First-principles data

Crystal & Space group & Case & Functional & Atomic volume [A^3/atom] & measured \\
\hline
GaMoO9P2 & P4cc & - & r2SCAN+U & 13.0 & - \\
Ca2NiO6P & Cmc21 & - & r2SCAN+U & 12.1 & - \\
KLaFe2O5 & P4/mmm & - & r2SCAN+U & 13.3 & - \\
silver hollandite (Mn4AgO8) & - & - & r2SCAN+U & 10.6 & - \\
HgRb2F4 & I4/mmm & - & HSEsol & 20.1 & - \\
arsenic pentachloride (AsCl5) & P-43m & - & r2SCAN & 32.2 & - \\
Sn2Al2Sm & P-3m1 & - & r2SCAN & 25.8 & - \\
MnBaO2 & Ima2 & - & r2SCAN & 17.1 & - \\
La4Ge3 & I-43d & - & PBE & 29.5 & - \\
ZrBiO3F3 & R3 & no spin & r2SCAN & 15.5 & - \\
TiScB4 & P6/mmm & - & r2SCAN & 9.2 & - \\
Ir3Te2I5 & P-1 & - & r2SCAN+rVV10 & 30.2 & - \\
P2TeO7 & Cc & - & r2SCAN & 13.5 & - \\
YbO & Fm-3m & - & HSE06 & 14.5 & volume = 14.35 Å³/atom (diffraction) \\
SnLa2Sb4 & P-4m2 & - & r2SCAN+rVV10 & 31.6 & - \\
Ir2Ni3SrSb3 & Cmcm & - & r2SCAN & 18.9 & - \\